Computed values

Calculations on hexagonal lanthanum(III) oxide (space group #164) with DFT-PBE (remark: doubtful) yield a mean electron mass of 1.34 m_e.
Calculations on hexagonal K6ZnS4 (space group #186) (+0.75% strain applied along the [11-20] axis) with DFT-PBEsol yield a mean electron mass of 0.35 m_e.
Calculations on rock salt scandium mononitride (space group #225) with WC yield a bulk modulus of 214 GPa. Measurements on ScN (Fm-3m) find a bulk modulus of 221 GPa (powder, synchrotron XRD in a diamond anvil cell to 53.9 GPa).
Calculations on cubic ZrCo2 (space group #227) ((001) in-plane biaxial strain of +1.5%, no out-of-plane cell relaxation) with DFT-PBE yield a calculated band gap of 0.00 eV.